Calculations on ZrSiS (zirconium silicon sulfide) [#129] with r²SCAN (remark: without LO-TO splitting) yield a highest Γ-point phonon frequency of 344 cm⁻¹. Experimentally, it has a highest zone-centre phonon of 347 cm⁻¹ (tetragonal PbFCl-type, single crystal, 300 K, Raman spectroscopy).

Calculations on Mo5W3 [#5] (-1.2% biaxial strain in the (001) plane) with GGA-PBEsol (remark: doubtful) yield an elastic strain energy of 7.730 meV/atom.

With PW91, we obtain for an isolated sheet of PtSnTe8Zr2 a mean density of states in a window of roughly ±0.2 eV centred on E_F of 0.379 states/eV per atom.

With CHGNet 0.3.0 (machine-learned potential), we obtain for δ-WN [P-6m2] (+3% biaxial strain in the (0001) plane, other dimensions held) a lowest Γ-point phonon frequency excluding acoustic modes (imaginary reported as negative) of 109.8 cm⁻¹.

With GGA-PBE, we obtain for HfSe2Te2W [#187] (remark: doubtful: it includes the strain energy of another functional's geometry) a heat of formation of -0.60 eV/atom.

With GGA-PBE, we obtain for O6PbSnSr2 [#12] an electron band mass of 0.43 m₀.

Calculations on Ni2AuIn3 [Cccm] with GGA-PBE yield a mean atomic volume of 19.7 A^3/atom.

Calculations on As2BiMg3P [#187] with r²SCAN yield a lattice parameter a of 4.677 Å, a c lattice constant of 10.90 Å, a crystallographic density D_x of 3.720 g/cc and a nearest-neighbor distance averaged over all atoms of 2.557 Å.